First-principles data

According to MACE-MPA-0 (machine-learned potential), orthorhombic Sn3CuAgPd7 [Imm2] has a mean atomic volume of 16.5 Å³ per atom. At the HSE06 hybrid DFT level, trigonal Mg6SSeTe4 [P3m1] (shear strain of +1.12% between the [0001] and [11-20] directions) shows a mean nearest-neighbour (NN) spacing of 2.655 Å, a min. Se–1NN distance of 2.563 Å and a maximum distance from Se to its first-shell neighbors of 2.643 Å. According to DFT (PBEsol), tetragonal Sn4AgCo15 [P4/mmm] has an E_f of 0.16 eV per atom. At the MGGAC level, FePt4Ni2Pd [Pm] shows a total magnetic moment per atom of 0.86 μB/atom. At the DFT (PBEsol) level, rhombohedral Al2MgGeO6 [R3] shows an E_f of -2.69 eV per atom. According to v2-sregTM, beta-PbO [Pbcm] (remark: doubtful) has a mh* (harmonic average over directions) of 2.249 m_0. At the r2SCAN meta-GGA level, trigonal Ti6C [P-31m] (in the Hf6C lattice) shows a mean nearest-neighbour (NN) spacing of 2.143 Å and a mean first-shell distance at the Ti site of 2.143 Å. According to DFT (PBEsol), WTiCrC3 [P-6m2] (P-6m2 order with 14% unlike pairs) has a mean atomic volume of 9.6 Å³ per atom. According to HSE06 hybrid DFT, tetragonal SnAg2BeSe4 [I-42m] (-1% biaxial strain parallel to (001)) has a theoretical E_gap of 0.76 eV. According to DFT (PBEsol), RbLiH2Br2Cl2 [C2] (C2 order with 44% unlike pairs) has a theoretical E_gap of 4.49 eV. According to PBEsol+DMFT, orthorhombic MoW2 [Cmcm] has a largest lasting magnetic moment of any d shell in the paramagnetic regime of 0.071 Bohr magnetons, a largest equal-time local magnetic moment of any d shell of 1.715 Bohr magnetons and a mass enhancement factor of 1.033. According to DFT (PBEsol), Mn2Fe5Co [P4mm] has a length of lattice vector a of 2.774 Å, a lattice constant c of 11.23 Å, a density of 8.607 g/cc and a mean nearest-neighbour (NN) spacing of 2.405 Å. As measured, SnPtMn (F-43m) has a volume of 20.47 Å³/atom (diffraction). At the r2SCAN meta-GGA level, half-Heusler SnPtMn shows a mean atomic volume of 19.9 Å³ per atom. According to DFT (PBEsol), cubic Sn2Rh [Fm-3m] has a bulk modulus B of 115 GPa. At the PET-MAD-S 1.6 (machine-learned potential) level, orthorhombic Hg3CdS3Se [Amm2] shows a modulus of rigidity (Hill average) of 13.00 GPa, a Young's modulus E in the Hill approximation of 36.02 GPa, a Hill-averaged Poisson ratio of 0.386, a polycrystalline longitudinal sound velocity of 3.183 km s⁻¹, a polycrystalline transverse sound velocity of 1.374 km s⁻¹ and a Debye temperature ΘD from the average sound velocity of 154.4 K. According to r2SCAN meta-GGA, W2Mo2NbCrC6 [Cm] (-3.6% biaxial strain in the (001) plane, other dimensions held) has a density of states N(E) averaged over approximately EF ± 0.4 eV of 0.303 states/eV per atom and an avg. in-plane stress (+ = tension) of -38.28 GPa.